Computed values

DFT (PBEsol) predicts that tetragonal Zr$_{3}$Sb (No. 82) has a ΔE$_{f}$ of -0.5 eV per atom.
r2SCAN+rVV10 predicts that tetragonal NaAl$_{5}$Ge (No. 129) has a ΔE$_{f}$ of -0.1 eV per atom.
DFT (r2SCAN) gives SrBi (P63/mmc) a ΔE$_{f}$ of -1.0 eV per atom.
DFT (r2SCAN) gives Li2Mg2AuCd5 (R-3m) a ΔE$_{f}$ of -0.3 eV per atom.
DFT (PBEsol) gives Li2HgAl (P4/mmm) a ΔE$_{f}$ of -0.3 eV per atom.
DFT (r2SCAN) gives Na2C2O4 (Fddd) a ΔE$_{f}$ of -1.6 eV per atom. When Na2C2O4 (P21/c) is measured, the formation enthalpy is -1323 kJ/mol (powder, 298.15 K, solution calorimetry).
DFT (r2SCAN) gives hexagonal Zr$_{5}$Pb$_{3}$Ge (No. 193) a ΔE$_{f}$ of -0.6 eV per atom.
hybrid DFT (HSE06) predicts that SrMg3O4 (I-42m) has a ΔE$_{f}$ of -2.6 eV per atom.